DFT results

According to DFT (PBEsol), Ca4Sn2SeO7 (Pm) has an atomic volume of 14 Å³/atom. At the PET-OMat-S (machine-learned potential) level, PbCoFe2 (No. 216) shows a VRH shear modulus G of 44.97 GPa, an aggregate Young's modulus Y (VRH) of 119.4 GPa, an elastic constant C11 of 146.2 GPa, an elastic constant C12 of 100.3 GPa, an elastic constant C44 of 70.43 GPa and a Poisson's ratio from the Hill-averaged bulk and shear moduli of 0.328. According to HSE12s, ScPdAg (Cmcm) (+1.5% shear strain between [010] and [100]) has a calculated band-gap energy of 0.0 eV. At the r2SCAN meta-GGA level, Mg3BeSTe3 (R3m) shows a low-frequency dielectric constant of 8. At the r2SCAN meta-GGA level, strontium orthogermanate (Sr2GeO4) (No. 11) (remark: without LO-TO splitting) shows a highest phonon wavenumber at q = 0 (without LO–TO splitting) of 748 cm^-1. In the lab, TiO2 (rutile, P42/mnm) shows a highest zone-centre phonon of 826 cm⁻¹ (Raman-active B2g mode). At the DFT (PBEsol) level, baddeleyite-type TiO2 (P21/c) (remark: without LO-TO splitting) shows a highest phonon wavenumber at q = 0 (without LO–TO splitting) of 779 cm^-1. At the r2SCAN meta-GGA level, ScAgTe2 (P-3m1) shows a VRH shear modulus G of 20.44 GPa, an aggregate Young's modulus Y (VRH) of 54.69 GPa, an elastic constant C11 of 89.25 GPa, an elastic constant C12 of 40.41 GPa and an elastic constant C13 of 40.60 GPa. At the DFT (PBEsol) level, IrNi (R-3m) shows a ρ(300 K) of 10 uOhm cm. According to PBEsol+SOC, Sr2LaRuO6 (R-3) (remark: not the ground state) has a largest local magnetic moment (spin contribution) of 1.957 μB and a highest atom-resolved orbital moment m_L in absolute value of 0.031 μB. At the rMS-RPBEl level, IrHf (No. 65) shows an atomic volume of 17 Å³/atom. According to HSE06 hybrid DFT, Ni2AlSi (Fm-3m) has an elastic constant C44 of 104.8 GPa, a Poisson's ratio from the Hill-averaged bulk and shear moduli of 0.348, a polycrystalline longitudinal sound velocity of 6.710 km s⁻¹, a shear sound speed (polycrystalline) of 3.242 km s⁻¹ and a θ_D^el of 485.3 K. At the DFT-LDA level, antiperovskite Lu3AlC (Pm-3m) shows a ΔE_f of -0.5 eV atom⁻¹. At the PET-OMAD-S (machine-learned potential) level, Ba2BN2I (No. 166) shows an atomic volume of 26 Å³/atom. At the r2SCAN meta-GGA level, NiCuBa2Ge6 (No. 38) (at 2 GPa) shows a length of lattice vector a of 6.331 Å, a lattice parameter b of 6.343 Å, a c lattice constant of 10.06 Å, a calculated density of 6.843 g cm⁻³, an avg. NN distance r_NN of 2.615 Å and a minimum distance from Ge to its nearest neighbors of 2.400 Å. According to DFT (PBEsol), Al3NiCoRu (No. 99) has an elastic constant C33 of 334.8 GPa, an elastic constant C44 of 127.7 GPa, a Poisson's ratio from the Hill-averaged bulk and shear moduli of 0.256, a polycrystalline longitudinal sound velocity of 7.053 km s⁻¹, a shear sound speed (polycrystalline) of 4.038 km s⁻¹ and a θ_D^el of 581.5 K. According to MACE-MPA-0 (machine-learned potential), YZn2Ge2 (P-3m1) has a ΔE_f of -0.4 eV atom⁻¹. At the HSE06 hybrid DFT level, GaRbBrCl2 (No. 1) shows a calculated band-gap energy of 4.7 eV. Experiment gives ScP (Fm-3m) a formation enthalpy of -1.78 eV/atom (298 K, Knudsen effusion at 1767-2209 K). According to HSE06 hybrid DFT, rock-salt ScP (Fm-3m) has a ΔE_f of -1.7 eV atom⁻¹. At the PET-OMAD-S (machine-learned potential) level, SrMg2SbBi (No. 156) shows an atomic volume of 30 Å³/atom. At the OFR2 level, GaZn2Ir6Hf3 (No. 71) (remark: doubtful: it includes the strain energy of another functional's geometry) shows a ΔE_f of -0.8 eV atom⁻¹. According to HSE06+D3(BJ), Ga3TeSe2 (No. 8) (+1% biaxial strain in the (001) plane) has a calculated smallest direct gap of 1.459 eV, an E(ε) − E(0) of 1.209 meV atom⁻¹ and an average in-plane stress (tensile positive) of 0.727 GPa. At the HISS level, Cs2TeS2 (No. 36) shows a lowest optical phonon frequency at Γ (imaginary shown as negative) of 31.42 cm^-1. According to r2SCAN meta-GGA, RuTi3 (No. 123) has a (ρλ)_ab of 7.450 10⁻¹⁶ Ω m² and an out-of-plane (c-axis) ρλ product of 12.21 10⁻¹⁶ Ω m². According to DFT (PBEsol), ordered Hf0.5ZrTi0.5N (No. 38) has a DOS near E_F (about ±0.4 eV) of 0.519 states/eV per atom. At the r2SCAN meta-GGA level, Au4HfY (No. 123) shows a ρ(300 K) of 18 uOhm cm. At the TASK level, LiK2Sb (No. 216) shows a calculated band-gap energy of 3.0 eV. According to DFT-LDA, SnTlBr3 (No. 148) (remark: doubtful: it relaxed to a cell whose proportions differ from the given one's by over 8%; without LO-TO splitting) has a highest phonon wavenumber at q = 0 (without LO–TO splitting) of 147 cm^-1. According to BEEF-vdW, Mg2Pd2Ga (Immm) has a ΔE_f of -0.6 eV atom⁻¹. According to r2SCAN meta-GGA, YAl2 (P6/mmm) (-1% biaxial strain in the (0001) plane) has a lowest optical phonon frequency at Γ (imaginary shown as negative) of 160.0 cm^-1. According to DFT (PBEsol), SnPdScMg (No. 216) has a ΔE_f of -0.6 eV atom⁻¹. According to r2SCAN meta-GGA, YScPt4Zn6 (Immm) has a DOS near E_F (about ±0.4 eV) of 0.461 states/eV per atom, a frequency of the highest optical mode at Γ in the computed cell of 272.3 cm^-1 and an enthalpy of mixing ΔH_mix from the P6/mmm end members ScPt2Zn3 and YPt2Zn3 of 2.933 meV atom⁻¹. According to mBEEF, Ti4CSb2N (No. 164) has an atomic volume of 14 Å³/atom.